chromium disilicide (space group P6₄22, No. 181); rSCAN; cell volume per atom: 11.7 Å³ per atom [experiment: volume = 12.02 Å³/atom (diffraction)]
NbW₃S₇Se (space group Pm, No. 6), under uniaxial strain of -1.5% in the [010] direction; PBE+D3(BJ); cell volume per atom: 17.7 Å³ per atom
α-Ti (space group P63/mmc); PBE; cell volume per atom: 17.5 Å³ per atom [experiment: volume = 17.66 Å³/atom (diffraction)]
ZrTiSe4 (space group P-3m1); LDA; cell volume per atom: 21.6 Å³ per atom [experiment: ZrTiSe4 (P2/m): volume = 23.13 Å³/atom (diffraction)]
ordered Cd₀.₇₅Zn₀.₂₅S₀.₅Se₀.₅ (space group P3m1, No. 156); RPBE; cell volume per atom: 27.1 Å³ per atom
trigonal Se (space group P3221), -2% biaxial strain in the (0001) plane; PET-MAD-S 1.6+D3(BJ) (machine-learned potential) (remark: doubtful: it relaxed to a cell whose proportions differ from the given one's by over 8%); cell volume per atom: 26.6 Å³ per atom [experiment: unstrained Se (P3121): volume = 26.10 Å³/atom (diffraction)]
Sr₂BiNbO₆ (space group Amm2, No. 38); PBEsol; cell volume per atom: 22.9 Å³ per atom
ordered CuGa₀.₅Al₀.₅O₂ (space group P3̄m1, No. 164); PBE; cell volume per atom: 10.8 Å³ per atom
La₂AlAs₃ (space group P6̄m2, No. 187); PET-OMAD-S (machine-learned potential); cell volume per atom: 25.5 Å³ per atom
Fe₃Co₂Ni (space group Cmmm, No. 65), (001) in-plane biaxial strain of +1%; PBE; cell volume per atom: 11.5 Å³ per atom
ordered NaO₃I₀.₅Br₀.₅ (space group Cm, No. 8); PBEsol; cell volume per atom: 21.0 Å³ per atom
ZnCdGa4O8 (space group F-43m), -1.5% biaxial strain in the (001) plane; GFN1-xTB (tight binding); cell volume per atom: 11.8 Å³ per atom
ZrNiGe₂ (space group Pmn2₁, No. 31); PBE; cell volume per atom: 16.6 Å³ per atom
PbHgSSe (space group P3m1, No. 156); PET-MAD-S 1.6 (machine-learned potential); cell volume per atom: 32.8 Å³ per atom
LaCo9Pt2 (space group P4/mbm); PBE; cell volume per atom: 13.5 Å³ per atom
Na₂Zn₂O₃ (space group P2₁/c, No. 14), (100) in-plane biaxial strain of -3.6%; CHGNet 0.3.0 (machine-learned potential); cell volume per atom: 12.8 Å³ per atom [experiment: unstrained Na2Zn2O3 (P21/c): volume = 12.91 Å³/atom (diffraction)]
PbSi₅Ge₄C₂ (space group Cm, No. 8); PBEsol; cell volume per atom: 18.5 Å³ per atom
Be3CoO4 (space group I-42m); PBEsol+U; cell volume per atom: 8.0 Å³ per atom
In₂BSb₃ (space group P3̄m1, No. 164); r2SCAN+SOC; cell volume per atom: 24.6 Å³ per atom
PbAl₂SnO₆ (space group P3̄m1, No. 164); PBE+D3(BJ); cell volume per atom: 12.3 Å³ per atom
WO3 (space group Pm-3m), -1.6% uniaxial strain along [001]; PBEsol; cell volume per atom: 13.6 Å³ per atom [experiment: unstrained WO3 (P21/c): volume = 13.22 Å³/atom (diffraction)]
ordered AlTe₀.₅Se₀.₂₅S₀.₂₅ (space group P3m1, No. 156); PBE+D3(BJ); cell volume per atom: 26.6 Å³ per atom
CoNi₃Si₈ (space group C2/m, No. 12); PBE; cell volume per atom: 13.2 Å³ per atom
Sn2GeSeTe2 (space group P3m1); PBE; cell volume per atom: 30.4 Å³ per atom
inverse spinel Cd2SnO4 (space group Imma); PBE; cell volume per atom: 14.5 Å³ per atom [experiment: Cd2SnO4 (Pbam): volume = 12.51 Å³/atom (diffraction)]
ordered Hf₀.₂₅Zr₀.₂₅Ti₀.₅O₂ (space group Amm2, No. 38); MACE-MPA-0 (machine-learned potential); cell volume per atom: 10.9 Å³ per atom
ordered HgS₀.₂₅Se₀.₇₅ (space group Cm, No. 8); Stillinger-Weber (force field); cell volume per atom: 27.3 Å³ per atom
Ge3C (space group P2/m), +1.2% biaxial strain in the (001) plane; r²SCAN; cell volume per atom: 17.8 Å³ per atom
germanium disulfide (space group Pa3̄, No. 205); PBE+D3(BJ); cell volume per atom: 17.7 Å³ per atom [experiment: GeS2 (I-42d): volume = 22.88 Å³/atom (diffraction)]
ordered ZnSn₀.₅Ge₀.₅O₃ (space group R3, No. 146); PBE; cell volume per atom: 11.1 Å³ per atom
BaMg₂Bi₂ (space group P3̄m1, No. 164), (0001) in-plane biaxial strain of -3%; PET-OMAD-S+D3(BJ) (machine-learned potential); cell volume per atom: 30.6 Å³ per atom [experiment: unstrained BaMg2Bi2 (P-3m1): volume = 33.63 Å³/atom (diffraction)]
Hf₂CN (space group P4/mmm, No. 123), (100) in-plane biaxial strain of +2%; PBE; cell volume per atom: 12.5 Å³ per atom